{"compound": "MoSeTe", "space_group": "P-3m1", "method": "LDA", "calculated band gap [eV]": 0.43}
{"compound": "ordered Zr0.5Ti0.5PCl", "space_group": "Pm", "system": "2D form, 2 layers", "method": "LDA", "calculated band gap [eV]": 1.25}
{"compound": "ordered GeS0.5Se0.5", "space_group": "P2_1/m", "system": "2D form, 1 layer", "method": "HSE06@PBE", "calculated band gap [eV]": 1.81, "measured": "bulk GeS0.5Se0.5 (alloy, Pnma): band gap = 1.38 eV (polarised absorption and photoreflectance)"}
{"compound": "ordered Ga1.5Al0.5NP", "space_group": "Cm", "system": "(010) facet, 7.0 Å film", "method": "HSE06@PBE", "calculated band gap [eV]": 2.62}
{"compound": "ordered Cd0.5Mg0.5S0.5Se0.5", "space_group": "P3m1", "system": "(11-20) facet, 8.3 Å film", "method": "HSE06@PBE", "calculated band gap [eV]": 3.26}
{"compound": "dirhodium trisulfide", "space_group": "R-3c", "method": "HSEsol", "calculated band gap [eV]": 1.16, "measured": "Rh2S3 (orthorhombic, Pbcn): band gap = 0.8 eV (thermal gap)"}
{"compound": "zinc-blende HgSe", "space_group": "F-43m", "system": "(110) surface, 4.4 Å film", "method": "HSE06", "calculated band gap [eV]": 1.89, "measured": "bulk HgSe (F-43m): band gap = 0.0 eV (zero-gap material)"}
{"compound": "ordered InSb0.75As0.25", "space_group": "P-43m", "method": "HSE06", "calculated band gap [eV]": 0.00}